{"formula": "La2CrO4", "sg": "I4/mmm", "xc": "PBE", "remark": "doubtful", "net spin moment [μB per atom]": 0.4}
{"formula": "hexagonal ReB2", "xc": "PBE", "DOS within ~0.2 eV of E_F [states/eV per atom]": 0.213}
{"formula": "Ru", "sg": "Fm-3m", "measured": "Ru (P63/mmc): volume 13.57 Å³/atom (diffraction)", "xc": "r2SCAN", "volume [Å^3/atom]": 14}
{"formula": "CsNaTe", "sg": "P4/nmm", "xc": "PBE", "mass density [g cm⁻³]": 3.787, "average nearest-neighbor distance [angstrom]": 3.449, "cell parameter a [angstrom]": 5.355, "cell parameter along the c axis [angstrom]": 8.672, "mean bond length between the Te site and its 4 nearest neighbours [angstrom]": 3.193}
{"formula": "Ga2AlAs3", "sg": "Cm", "xc": "PBEsol", "electron effective mass m* [m_e]": 0.05}
{"formula": "Sr3HfZr2O9", "sg": "P4/mmm", "xc": "mBJ", "electron effective mass m* [m_e]": 0.63}
{"formula": "L12 Ni3Fe", "case": "under 5 GPa", "xc": "LDA", "calculated band gap E_g [eV]": 0.0}
{"formula": "ZrSi3C4", "sg": "P3m1", "xc": "GFN1-xTB (tight binding)", "electron effective mass m* [m_e]": 3.22}
{"formula": "CaFe2HfO6", "sg": "R32", "xc": "PET-OMat-S (machine-learned potential)", "volume [Å^3/atom]": 11}
{"formula": "SrCaPI", "sg": "Pmm2", "xc": "HSE06", "calculated smallest valence-to-conduction band gap at the same k-point [eV]": 1.870}
{"formula": "TiIrPd2Si4", "sg": "Pm", "xc": "PBE", "remark": "doubtful: it includes the strain energy of another functional's geometry", "formation energy [eV per atom]": -0.5}
{"formula": "HfO2", "sg": "P42/nmc", "case": "-3.6% biaxial strain parallel to (100)", "measured": "unstrained HfO2 (monoclinic, P21/c): highest zone-centre phonon 774 cm⁻¹ (highest Raman-active mode, Raman spectroscopy)", "xc": "PBEsol", "remark": "without LO-TO splitting", "top zone-centre optical mode [1/cm]": 724}
{"formula": "BaPbSn2O6", "sg": "Pm", "xc": "PBE", "remark": "doubtful: it includes the strain energy of another functional's geometry", "formation energy [eV per atom]": -1.8}
{"formula": "VAl3N", "sg": "Pm-3m", "case": "on the lattice of VFe3N", "xc": "LAK", "calculated band gap E_g [eV]": 0.0}
{"formula": "CoTi2O4", "sg": "Fd-3m", "case": "on the lattice of CoCr2O4", "xc": "PBEsol", "DOS within ~0.4 eV of E_F [states/eV per atom]": 0.672, "spin polarization near E_F [%]": -53.05, "max. atomic spin moment m_s [Bohr magnetons]": 2.040}
{"formula": "CrCuInAl", "sg": "P4mm", "xc": "PET-OMat-S (machine-learned potential)", "remark": "not the ground state", "Voigt–Reuss–Hill shear modulus [GPa]": 48.12, "Young's modulus (Voigt–Reuss–Hill average) [GPa]": 123.9, "C11 [GPa]": 155.9, "C12 [GPa]": 56.10, "C13 [GPa]": 80.27, "C33 [GPa]": 128.3}
{"formula": "SnO", "case": "sheet", "xc": "LDA", "VBM depth below vacuum [eV]": 5.5}
{"formula": "PbCdF4", "sg": "P4/mmm", "case": "uniaxial strain ∥ [110]: +1.5%", "xc": "HSE06@PBE", "calculated band gap E_g [eV]": 4.3}
{"formula": "AlSc2N3", "sg": "Immm", "xc": "PBE", "distance from scandium to the furthest atom in its first coordination sphere [angstrom]": 2.258}
{"formula": "AlSb", "sg": "Pa-3", "measured": "AlSb (F-43m): volume 28.86 Å³/atom (diffraction)", "xc": "PET-OMat-S (machine-learned potential)", "volume [Å^3/atom]": 27}
{"formula": "antifluorite Mg2Pb", "case": "uniaxial strain ∥ [110]: +2%", "measured": "unstrained Mg2Pb (Fm-3m): volume 26.62 Å³/atom (diffraction)", "xc": "r2SCAN+D3(BJ)", "volume [Å^3/atom]": 27}
{"formula": "Ga2TeSe", "sg": "R3m", "xc": "PET-OMat-S+D3(BJ) (machine-learned potential)", "bulk modulus [GPa]": 29}
{"formula": "Al2SbP", "sg": "Ima2", "xc": "MACE-MPA-0 (machine-learned potential)", "volume [Å^3/atom]": 25}
{"formula": "Sb2SSe2", "sg": "P3m1", "case": "under 3 GPa", "xc": "r2SCAN+rVV10", "volume [Å^3/atom]": 25}